With r2SCAN+rVV10, we obtain for antiperovskite Fe3RhN in Pm-3m a maximum atomic magnetic moment μ_max of 2.73 Bohr magnetons, a Js of 1.99 T, a magnitude of the spin polarisation of the Fermi-level density of states of 77 % and an energy change from FM to the most stable non-FM ordering of 120 meV per magnetic atom. In experiments on it, the saturation moment per atom is 1.66 μB (powder, saturation magnetisation).